Calculated properties

DFT-PBEsol run on trigonal CoNiIn (space group P3m1, trigonal) finished: mass density = 9.692 g/cm3, mean nearest-neighbour (NN) spacing = 2.532 Å, cell parameter a = 4.204 Å, c-axis lattice parameter = 5.205 Å, average of the 11 shortest interatomic distances from the In site = 2.677 Å
B3LYP run on rutile-type CaCl₂, at 6 GPa finished: calculated VBM–CBM gap = 7.2 eV [observed: CaCl2 (Pnnm) at ambient pressure: band gap 10.5 eV (single crystal, XPS and quantum yield)]
DFT-PBE run on trigonal Hg₃Zn₂CdS₃Se₃ (space group P31m, trigonal) finished: calculated VBM–CBM gap = 0.2 eV
LAK run on tetragonal Ga₄N₃Bi (space group P4̄m2, tetragonal) finished: electronic density of states near the Fermi level (within about 0.2 eV) = 0.239 states/eV per atom
PBE+D3(BJ) run on monoclinic ordered SnS₀.₆Se₁.₄ (space group Cm, monoclinic), +2.25% shear strain between [010] and [100] finished: calculated VBM–CBM gap = 0.5 eV
DFT (LDA) run on trigonal VSe₂ (space group P3̄m1, trigonal), +2.25% biaxial strain in the (0001) plane, other dimensions held finished: electronic density of states near the Fermi level (within about 0.4 eV) = 0.682 states/eV per atom, maximum local spin moment = 0.645 Bohr magnetons
DFT-PBEsol run on trigonal ordered Mg₀.₂₅Zn₀.₇₅S₀.₅Se₀.₅ (space group P3m1, trigonal), +1% uniaxial strain along [1-100] finished: effective mass of electrons = 0.15 m0
hybrid DFT (HSE06) run on ZrSnSe₄, free-standing 2D crystal finished: calculated VBM–CBM gap = 0.0 eV
PBE+U run on triclinic Na₆Fe₅Ag₂O₁₀ (space group P1, triclinic) finished: cell parameter a = 5.773 Å, lattice constant b = 8.309 Å, c-axis lattice parameter = 8.326 Å
HSE06@PBE run on hexagonal Cd₂ZnTe₃ (space group P6₃mc, hexagonal) finished: calculated Eg^dir = 1.294 eV
PET-OMAD-S+D3(BJ) (machine-learned potential) run on monoclinic PbSi₇C₈ (space group Pm, monoclinic) finished: atomic volume = 11 Å^3/atom
rev-vdW-DF2 run on monoclinic ordered GeS₀.₂₅Se₀.₂₅Te₀.₅ (space group Pm, monoclinic), -1.6% biaxial strain in the (001) plane finished: atomic volume = 25 Å^3/atom
DFT (r2SCAN) run on monoclinic CaZrPd₄P₄ (space group C2/m, monoclinic) finished: atomic volume = 16 Å^3/atom
DFT-PBEsol run on trigonal Au₂CuSn (space group P3m1, trigonal) (remark: doubtful: it includes the strain energy of another functional's geometry) finished: enthalpy of formation = 0.1 eV per atom
DFT-PBEsol run on orthorhombic CuTlSSe (space group Pmm2, orthorhombic) finished: lowest optical phonon frequency at Γ (imaginary shown as negative) = 46.57 cm^-1
EAM (force field) run on monoclinic Fe₃Co₃PtNi₅ (space group Pm, monoclinic), -1.2% uniaxial strain along [001] finished: E_strain = 0.508 meV/atom, applied uniaxial stress (σ > 0 for tension) = -1.151 GPa
PW91 run on trigonal CdMnTe₂ (space group P3m1, trigonal), on the lattice of CdZnTe2 finished: maximum local spin moment = 4.228 Bohr magnetons
WC run on ZrTi3N4 (space group C2/m) finished: atomic volume = 10 Å^3/atom
DFT-PBEsol run on trigonal VMoN₂ (space group P3̄m1, trigonal) finished: electronic density of states near the Fermi level (within about 0.4 eV) = 0.451 states/eV per atom
PBE+D3(BJ) run on rock-salt AgCl (space group Fm-3m) (remark: without LO-TO splitting) finished: highest phonon wavenumber at q = 0 (without LO–TO splitting) = 117 cm^-1 [observed: highest zone-centre phonon 105 cm⁻¹ (290 K, far-infrared reflection)]
PET-OMAD-S (machine-learned potential) run on monoclinic ordered SnGe₀.₅Si₁.₅N₄ (space group Pm, monoclinic) finished: G_VRH = 66.99 GPa, VRH Young's modulus = 176.8 GPa, ν_VRH = 0.320, Vickers hardness HV from an empirical formula = 10.12 GPa, longitudinal sound speed in the polycrystalline material = 7.289 km/s, transverse acoustic velocity vT in polycrystalline form = 3.752 km/s
PBE+U run on KCdFeF6 (space group Imma) finished: total magnetic moment per atom = 0.0 μ_B/atom
DFT-PBE run on orthorhombic CuSe, +1.6% biaxial strain in the (001) plane finished: electronic density of states near the Fermi level (within about 0.4 eV) = 0.395 states/eV per atom
DFT-PBE run on Co2GaAl (space group P4/mmm), +3% uniaxial strain along [110] finished: atomic volume = 12 Å^3/atom
DFT-PBEsol run on monoclinic InGa₅N₆ (space group Cm, monoclinic), -0.5% biaxial strain in the (001) plane finished: distance from N to its farthest first-shell neighbor = 2.127 Å, (001) out-of-plane strain = 0.340 %
DFT (LDA) run on monoclinic MnFe₂Co (space group P2/m, monoclinic), +2% biaxial strain in the (001) plane finished: electronic density of states near the Fermi level (within about 0.2 eV) = 1.480 states/eV per atom, spin polarization near the Fermi level = 24.18 %, maximum local spin moment = 2.206 Bohr magnetons
SevenNet-l3i5 (machine-learned potential) run on rhombohedral Ti₃MoCo₈ (space group R3m, rhombohedral) finished: bulk modulus B = 211 GPa
DFT (r2SCAN) run on GeSe, free-standing 2D crystal, +1.5% biaxial strain in its plane finished: ionization energy = 4.6 eV
DFT-PBEsol run on trigonal In₂NAs (space group P3m1, trigonal) finished: atomic volume = 21 Å^3/atom
DFT-PBEsol run on SrRuO3 (space group I4/mcm), -0.8% biaxial strain in the (001) plane finished: (001) out-of-plane strain = 0.674 %
DFT-PBE run on trigonal Al₃SbAs₂ (space group P3m1, trigonal), -4.5% biaxial strain in the (0001) plane finished: E_strain = 47.12 meV/atom, average in-plane normal stress (+ tensile, − compressive) = -6.920 GPa
MACE-MPA-0+D3(BJ) (machine-learned potential) run on monoclinic ordered KAgSi₀.₅Ge₀.₅O₃ (space group C2, monoclinic) finished: enthalpy of formation = -1.7 eV per atom